crystal	space group	case	method	remark	calculated electronic band gap [eV]	measured
orthorhombic KTlS3	Cmc21	[001]–[010] shear strain: +1.12%	GW (G0W0 from HSE06)	-	2.26	-
cubic ordered Mg0.25Cd0.75S	P-43m	(001)-plane biaxial strain: -0.8%	HSE06 hybrid DFT	-	2.64	-
tetragonal SrAg2GaGe	I4mm	-	MS0	-	0.00	-
MgCN2	R-3m	-0.5% uniaxial strain along [0001]	r2SCAN meta-GGA	-	4.30	-
Mg2Cd5S7	R3m	-	SCAN+rVV10	-	1.83	-
LiNbO3-type lithium metatantalate	-	-	SCAN0	-	6.42	band gap = 4.7 eV
V5Ge	Cmmm	at 10 GPa	HSE06 hybrid DFT	-	0.00	-
tetragonal SrC2	I4/mmm	-	HSE06 hybrid DFT	-	2.98	-
rhombohedral FeAuF6	R-3	at the lattice parameters of RuAuF6	HSE06 hybrid DFT	doubtful	2.18	-
Rb2MnCl4Br2	I4/mmm	on the lattice of K2MnCl4Br2	HSE06 hybrid DFT	-	1.36	-
orthorhombic Ti3W	Amm2	-	HSE06 hybrid DFT	-	0.00	-
trigonal InGa3PBi3	P3m1	-	DFT-LDA	-	0.00	-
InGaAl2O6	R-3	+1% uniaxial strain along [0001], other dimensions held	HISS	-	6.00	-
rhombohedral La3MoO6	R-3	-	r2SCAN meta-GGA	not the ground state	1.26	-
tetragonal CdZnPb2As4	I-4	-	HSE06 hybrid DFT	-	0.00	-
cubic Nb3Rh	Fm-3m	-	MS2	-	0.00	Nb3Rh (Pm-3n): band gap = 0 eV (a metal, no gap)
rhombohedral thallium bismuth disulfide	R-3m	at a pressure of 0.5 GPa	WC	-	0.34	TlBiS2 (R-3m) at ambient pressure: band gap = 0.4 eV
tetragonal MnFeAl2	P4/mmm	(100)-plane biaxial strain: +1%	HSE06 hybrid DFT	-	0.00	-
tetragonal Lu2PdAg	P4/mmm	ε_[110] = +1%, uniaxial	LAK	-	0.00	-
orthorhombic CN	Pnnm	ε_[010] = +0.5%, uniaxial	DFT (PBEsol)	-	3.77	-
tetragonal HfNbAg	P4/nmm	-	HSE06 hybrid DFT	-	0.00	-
rhombohedral LaF2I	R-3m	-	HSE06+D3	-	4.79	-
monoclinic Sc2CuAgSn2S6	Cm	-	r2SCAN+rVV10	-	0.89	-
tetragonal Sc2NbZn	P4/mmm	(100)-plane biaxial strain: -2.4%	HSE06 hybrid DFT	-	0.00	-